First-principles data

We ran vdW-DF-C09 on CdIn2S4 (space group R-3m) (lattice fixed to that of CdBi2S4) and found that its mean electron effective mass is 0.36 m_e. In experiments on unstrained CdIn2S4 (Fd-3m), the electron mass is 0.19 m_e (single crystal, density-of-states mass from Seebeck and Hall measurements).